{"compound": "LaScSe3", "space_group": "Pnma", "method": "DFT-r2SCAN", "V/N [Å^3/atom]": 25.9}
{"compound": "BaTiOF4", "space_group": "Cc", "method": "r2SCANh", "V/N [Å^3/atom]": 14.8, "measured": "BaTiOF4 (Pbcm): volume 14.02 Å³/atom (diffraction)"}